DFT results

[r2SCAN+D3(BJ)-ATM] BaZrO3 (I4/mcm): static relative permittivity = 50; vs experimental value: BaZrO3 (perovskite, Pm-3m): static permittivity 43 (298 K)
[HSE06 hybrid DFT] Rb2AuF5 (P4/mmm): ΔEf = -2.0 eV atom⁻¹
[DFT (PBEsol)] Nb2O8Pb3 (R-3m) (remark: doubtful: the cell is unstable against strain in DFT): C11 = 83.00 GPa, C12 = 59.08 GPa, C13 = 73.76 GPa, C33 = 202.9 GPa, C44 = -13.76 GPa
[DFT (PBEsol)] InKO8W2 (P-3m1) (remark: doubtful): hole effective mass (harmonic mean over directions) = 2.774 m_e
[DFT (PBEsol)] AlAs3BGa (P3m1) (remark: without LO-TO splitting): highest-frequency Γ mode without LO–TO splitting = 626 1/cm
[r2SCAN meta-GGA] AlCNSi (P3m1), (0001) in-plane biaxial strain of -1.2%: volume per atom = 10 Å³/atom
[SevenNet-0 (machine-learned potential)] CdHgIn2F10 (P-1): lowest zone-centre optic mode frequency (negative when imaginary) = 54.35 1/cm
[r2SCAN meta-GGA] Ge2Si (Cm): volume per atom = 22 Å³/atom
[vdW-DF2] CoFeInTi (F-43m): DOS near EF (about ±0.2 eV) = 0.404 states/eV per atom, ⟨vF⟩ = 1.806 10⁵ m/s, Hill shear modulus = 71.18 GPa, E_VRH = 183.3 GPa, C11 = 233.9 GPa, C12 = 98.95 GPa
[r2SCAN meta-GGA] Mg4LaAg (P4/mmm), on the lattice of Mg4ScAg: lowest zone-centre optic mode frequency (negative when imaginary) = 76.17 1/cm
[DFT (PBEsol)] Cu2SnS3 (Cc), at 6 GPa (remark: without LO-TO splitting): highest-frequency Γ mode without LO–TO splitting = 379 1/cm
[GAM] NiSi2 (Fm-3m), +3.6% biaxial strain in the (111) plane: DOS near EF (about ±0.2 eV) = 0.324 states/eV per atom, ⟨vF⟩ = 6.550 10⁵ m/s, directionally averaged bare plasma frequency = 5.723 eV, free-carrier plasma energy in the ab plane = 5.839 eV, ħω_p,c = 5.484 eV, orientation-averaged ρλ product = 11.81 10⁻¹⁶ Ω m²; vs experimental value: unstrained NiSi2 (Fm-3m): plasma energy 4.6 eV (Drude fit to optical constants); unstrained NiSi2 (Fm-3m): plasma energy 4.6 eV
[r2SCAN meta-GGA] C3N6Y2 (C2/m), (001) in-plane biaxial strain of -4.5%: lowest zone-centre optic mode frequency (negative when imaginary) = 120.4 1/cm
[HSE06+D3(BJ)] HSb (Aem2): volume per atom = 18 Å³/atom
[DFT (PBEsol)] ordered Mg0.2Zn0.8S0.6Se0.4 (R3m): compression modulus = 67 GPa
[DFT-LDA] InGaAl2SbAs3 (Cm) (remark: doubtful: it includes the strain energy of another functional's geometry): ΔEf = -0.3 eV atom⁻¹